{"formula": "CePt4B", "sg": "P6/mmm", "xc": "r²SCAN", "cell volume per atom [Å³/atom]": 16.5}
{"formula": "NaTl3Cl6", "sg": "P21/c", "xc": "r2SCAN+rVV10", "cell volume per atom [Å³/atom]": 27.4}
{"formula": "C4H12N2O8SeU", "sg": "C2/m", "xc": "r2SCAN+rVV10", "cell volume per atom [Å³/atom]": 10.6}
{"formula": "Mn3Ge", "sg": "Pm-3n", "xc": "r²SCAN", "cell volume per atom [Å³/atom]": 14.0}
{"formula": "Zn4In2Ga5", "sg": "P-1", "xc": "r²SCAN", "cell volume per atom [Å³/atom]": 18.8}
{"formula": "Tm5Mg24", "sg": "I-43m", "xc": "r²SCAN", "cell volume per atom [Å³/atom]": 24.0, "lab value": "volume = 24.32 Å³/atom (diffraction)"}
{"formula": "Zr3Zn5", "sg": "Amm2", "xc": "r²SCAN", "cell volume per atom [Å³/atom]": 17.5}
{"formula": "In3Ga8Sn", "sg": "P3m1", "xc": "r²SCAN", "cell volume per atom [Å³/atom]": 21.0}
{"formula": "Nb6RhIr", "sg": "Pm-3", "xc": "r²SCAN", "cell volume per atom [Å³/atom]": 17.1}
{"formula": "CdUTiO6", "sg": "P-31c", "xc": "r²SCAN", "cell volume per atom [Å³/atom]": 13.1}
{"formula": "Y6Ru2Bi", "sg": "Immm", "xc": "r²SCAN", "cell volume per atom [Å³/atom]": 26.8}
{"formula": "LaY3Au4", "sg": "R-3m", "xc": "r²SCAN", "cell volume per atom [Å³/atom]": 24.1}
{"formula": "La8SbP3Te4", "sg": "R-3m", "xc": "r2SCAN+rVV10", "cell volume per atom [Å³/atom]": 31.5}
{"formula": "Y3Pd4Sn4", "sg": "Immm", "xc": "r²SCAN", "cell volume per atom [Å³/atom]": 21.6}
{"formula": "Ag2ZnP2O7", "sg": "P42/mnm", "xc": "r²SCAN", "cell volume per atom [Å³/atom]": 13.1, "lab value": "volume = 13.11 Å³/atom (diffraction)"}
{"formula": "CuMn3Cr8S16", "sg": "R3m", "xc": "r²SCAN", "cell volume per atom [Å³/atom]": 18.1}
{"formula": "ZnInSnSe4", "sg": "Imma", "xc": "r2SCAN+rVV10", "cell volume per atom [Å³/atom]": 25.1}
{"formula": "Nb2PtSe2S4", "sg": "C2/m", "xc": "r2SCAN+rVV10", "cell volume per atom [Å³/atom]": 20.3}
{"formula": "LiBiW2O8", "sg": "P2/c", "xc": "r²SCAN", "cell volume per atom [Å³/atom]": 12.7}
{"formula": "Ta4V2C3As3", "sg": "C2/c", "xc": "r²SCAN", "cell volume per atom [Å³/atom]": 13.5}
{"formula": "BaMg2CrH8", "sg": "P-3m1", "xc": "r²SCAN", "cell volume per atom [Å³/atom]": 11.0}
{"formula": "Ag6W3O8(TeO3)4", "sg": "C2/c", "xc": "r²SCAN", "cell volume per atom [Å³/atom]": 14.5, "lab value": "volume = 14.41 Å³/atom (293 K, diffraction)"}
{"formula": "CaRh2GaGe", "sg": "P4/nmm", "xc": "r²SCAN", "cell volume per atom [Å³/atom]": 17.8}
{"formula": "K8HI4Cl3", "sg": "R-3m", "xc": "r2SCAN+rVV10", "cell volume per atom [Å³/atom]": 35.6}
{"formula": "PbIrBr6", "sg": "C2/m", "xc": "r2SCAN+rVV10", "cell volume per atom [Å³/atom]": 32.9}
{"formula": "La3Sc", "sg": "Pm-3m", "xc": "r²SCAN", "cell volume per atom [Å³/atom]": 33.8}
{"formula": "Ba7Au2In2", "sg": "Cmmm", "xc": "r²SCAN", "cell volume per atom [Å³/atom]": 44.0}
{"formula": "Cr2O3", "sg": "R-3", "xc": "r2SCAN+U", "cell volume per atom [Å³/atom]": 10.3, "lab value": "Cr2O3 (R-3c): volume = 9.62 Å³/atom (diffraction)"}
{"formula": "Ti3In", "sg": "P21/m", "xc": "r²SCAN", "cell volume per atom [Å³/atom]": 18.3}
{"formula": "Ni3OF5", "sg": "P1", "xc": "r2SCAN+U", "cell volume per atom [Å³/atom]": 11.0}
{"formula": "Na3MnGa3O8", "sg": "R-3m", "xc": "r2SCAN+U", "cell volume per atom [Å³/atom]": 10.8}
{"formula": "BaAuZn2", "sg": "Cmcm", "xc": "r²SCAN", "cell volume per atom [Å³/atom]": 24.7}